| crystal | space group | system | functional | calculated smallest valence-to-conduction band gap at the same k-point [eV] | experimental value |
|---|---|---|---|---|---|
| Na2TaNbO6 | Fm-3m | - | HSE06@PBE | 3.793 | - |
| magnesium silicon nitride | R3m | - | GW (G0W0 from PBE) | 3.388 | MgSiN2 (Pna21): smallest direct gap 6.35 eV (film, optical transmittance) |
| Li4SnS3O | Cmc21 | - | HSE06@PBE | 2.754 | - |
| BaCl2 | P-62m | - | PBE+D3(BJ) | 4.585 | - |
| Na3SbS4 | P-421c | at 3 GPa | DFT-LDA | 1.686 | - |
| Sc2InN3 | P-3m1 | ε_biax = +2.4% in the (0001) plane, all other strains zero | HSE03 | 3.182 | - |
| SiSn | P63mc | - | HSE06@PBE | 0.608 | - |
| scheelite strontium tungstate | - | under 6 GPa | HSE06 hybrid DFT | 5.842 | - |
| ordered Ge0.5Sn0.5S2 | - | 2D sheet | HSE06+D3(BJ) | 2.017 | - |
| ordered Ge0.25Si0.75 | P2/m | +1% strain along the [100] axis, no transverse cell relaxation | HSE06@PBE | 1.014 | - |
| scheelite-type silver pertechnetate | I41/a | +2% strain applied along the [001] axis | DFT (PBE) | 1.879 | - |
| Cd3ZnS4 | P3m1 | -1.2% biaxial strain in the (0001) plane | HSE06@PBE | 2.321 | - |
| BaCaTi2O6 | Fm-3m | - | PBE0 | 3.987 | - |
| SnSi2Ge3 | P3m1 | - | B3LYP | 1.053 | - |
| Cs2PtH6 | Fm-3m | - | HSE06@PBE | 4.833 | - |
| HgZnS2 | P3m1 | -3.6% biaxial strain in the (0001) plane, other dimensions held | DFT-LDA | 0.572 | - |
| Ga2BAs3 | P3m1 | - | HSE06 hybrid DFT | 0.581 | - |
| LiNbO3-type ZnTiO3 | R3c | - | DFT (PBE) | 2.949 | ZnTiO3 (R-3): band gap 3.1 eV |
| Cs2LiInCl6 | Fm-3m | - | HSE06@PBE | 4.090 | - |
| Ga2Al2GeO8 | Cm | +2% strain along the [001] axis, no transverse cell relaxation | DFT (PBEsol) | 2.813 | - |
| Ga2AlN3 | P3m1 | -1.5% strain applied along the [11-20] axis | B3LYP | 4.257 | Ga2AlN3 (alloy, P63mc): band gap 4.09 eV (film, photoluminescence peak) |
| ordered Sn0.2Si0.8C | Cm | +1% strain along the [010] axis, no transverse cell relaxation | DFT (PBEsol) | 1.358 | - |
| ZnSiS3 | Cc | +1.5% strain applied along the [001] axis | PBE0@PBE | 4.394 | - |
| TiSiC2 | P3m1 | +2.4% biaxial strain in the (0001) plane, other dimensions held | HSE06 hybrid DFT | 1.761 | - |
| cesium copper trichloride | C2221 | -0.5% (001) biaxial strain | BLYP+D3 | 0.297 | CsCuCl3 (hexagonal, P6122): optical gap 2.2 eV (film, 298 K, direct, UV-Vis Tauc plot) |
| CsRbSn2Cl6 | P4/mmm | at 2 GPa | vdW-DF-cx | 0.233 | - |
| Ba2ZrSnO6 | P4/mmm | - | GW (G0W0 from PBE) | 5.306 | BaZr0.5Sn0.5O3 (alloy, Pm-3m): band gap 4.2 eV (UV-vis diffuse reflectance at room temperature) |
| B2 cesium chloride | - | - | GW (G0W0 from PBE) | 7.550 | band gap 8.3 eV |
| HgInGaTe4 | I-4 | +2.25% biaxial strain in the (001) plane | HSE06@PBE | 1.142 | - |
| hexagonal lanthanum oxysulfide | P-3m1 | +0.75% (0001) biaxial strain | DFT (PBE) | 3.242 | - |
| Na2MgZnAs2 | P-4m2 | - | GW (G0W0 from LDA) | 1.026 | - |
| SnSi5Ge6 | Cm | - | HSE06 hybrid DFT | 0.881 | - |